Computed values

1. MnRu$_{2}$PtNi$_{4}$ intermetallic (space group P4/mmm, no. 123): mBEEF (remark: doubtful) net spin moment 0.1 μB/atom
2. magnesium manganese molybdenum oxide MgMnMo$_{2}$O$_{8}$ (space group P2, no. 3), ε$_{biax}$ = -0.5% in the (010) plane: mBJ net spin moment 0.4 μB/atom
3. Ru$_{2}$Co$_{2}$Cu intermetallic (space group I4mm, no. 107): PBEsol+SOC net spin moment 0.2 μB/atom
4. molybdenum ruthenium iridium oxide MoRuIrO$_{6}$ (space group P-3m1, no. 164), ordered, space group P-3m1, 0% unlike pairs: DFT-LDA net spin moment 0.2 μB/atom
5. cobalt iron selenide CoFe$_{2}$Se$_{4}$ (space group C2/m, no. 12): optB88-vdW net spin moment 0.3 μB/atom
6. MnRh$_{2}$Cu$_{6}$ intermetallic (space group C2/m, no. 12): GGA-PBEsol net spin moment 0.4 μB/atom
7. CuAs$_{2}$O$_{6}$ (space group P-1, no. 2), uniaxial strain ∥ [010]: -2.4%, transverse dimensions constant: r2SCAN+D3(BJ) net spin moment 0.1 μB/atom
8. ErZrBi intermetallic (space group P4/nmm, no. 129), under 6 GPa: HSE net spin moment 0.8 μB/atom
9. silver manganese sulfide AgMnS$_{2}$ (space group P6$_{3}$/mmc, no. 194): r²SCAN (remark: doubtful: it relaxed to a cell whose proportions differ from the given one's by over 8%) net spin moment 1.0 μB/atom
10. cobalt ruthenium bromide CoRuBr$_{6}$ (space group C2/m, no. 12): HSE net spin moment 0.4 μB/atom
11. Mn2Co3Ge (space group P-3m1): AM05+SOC net spin moment 1.5 μB/atom
12. EuNiSnGe2 (space group I4mm): r²SCAN net spin moment 1.4 μB/atom
13. bismuth manganese aluminum oxide Bi$_{2}$MnAlO$_{6}$ (space group P4/mmm, no. 123): GGA-PBEsol net spin moment 0.3 μB/atom
14. niobium vanadium bromide NbVBr$_{6}$ (space group Fm-3m, no. 225): LDA+U net spin moment 0.3 μB/atom
15. strontium vanadium molybdenum oxide SrV$_{2}$MoO$_{8}$ (space group C2/m, no. 12), (010) plane strained biaxially by -2.25%, remaining dimensions unchanged: GGA-PBEsol net spin moment 0.1 μB/atom
16. Mo$_{2}$Co$_{3}$Pt$_{2}$Ni intermetallic (space group I-4m2, no. 119): GGA-PBEsol net spin moment 0.0 μB/atom
17. barium manganese arsenide (BaMn$_{2}$As$_{2}$) (space group I4/mmm, no. 139), ε$_{biax}$ = -2% in the (100) plane: GGA-PBEsol net spin moment 0.0 μB/atom
18. FeCo2Sn (space group P4/mmm): OFR2 net spin moment 1.4 μB/atom [lab value: FeCo2Sn (Fm-3m): saturation moment per atom 1.295 μB (film, 5 K, magnetometry)]
19. rubidium erbium vanadium oxide Rb$_{3}$ErV$_{2}$O$_{8}$ (space group P-3m1, no. 164), ε$_{biax}$ = +1.2% in the (11-20) plane: HSE (remark: not the ground state) net spin moment 0.2 μB/atom
20. EuHg intermetallic (space group Pm-3m, no. 221), optimized from the CsCl prototype: r²SCAN net spin moment 3.6 μB/atom
21. C15 PuAl$_{2}$: optB86b-vdW+SOC (remark: not the ground state) net spin moment 1.7 μB/atom
22. titanium gold arsenide TiAu$_{5}$As (space group P4/mmm, no. 123): optPBE-vdW net spin moment 0.1 μB/atom
23. Mn2SiGe (space group P21): r²SCAN net spin moment 1.1 μB/atom [lab value: MnSi0.5Ge0.5 (alloy, B20 cubic chiral, P213): saturation moment per atom 0.5 μB (high-field magnetization)]
24. RbSbV2O6 (space group I-42m): WC net spin moment 0.2 μB/atom
25. TiIrCoCu (space group Pmmm): MS2 net spin moment 0.2 μB/atom
26. strontium magnesium iron oxide Sr$_{3}$MgFe$_{2}$O$_{9}$ (space group P-3m1, no. 164), ε$_{biax}$ = -1.5% in the (0001) plane: r²SCAN net spin moment 0.0 μB/atom
27. strontium manganese iron oxide Sr$_{3}$MnFeO$_{7}$ (space group Cmcm, no. 63): HSE (remark: not the ground state) net spin moment 0.6 μB/atom
28. nickel magnesium silicide Ni$_{12}$MgSi$_{3}$ (space group P4/mmm, no. 123): GGA-PBEsol net spin moment 0.1 μB/atom
29. calcium nickel nitride Ca$_{2}$NiN$_{2}$ (space group I4/mmm, no. 139), under +3.6% shear between [001] and [110]: mBJ net spin moment 0.0 μB/atom
30. VCo$_{4}$Ga$_{3}$ intermetallic (space group Cmcm, no. 63): r²SCAN net spin moment 0.3 μB/atom
31. iron palladium sulfide FePdS$_{2}$ (space group P-6m2, no. 187): GGA-PBEsol net spin moment 0.3 μB/atom
32. NbCo$_{4}$Pt intermetallic (space group F-43m, no. 216), ε$_{biax}$ = -1.5% in the (001) plane: GGA-PBEsol net spin moment 0.7 μB/atom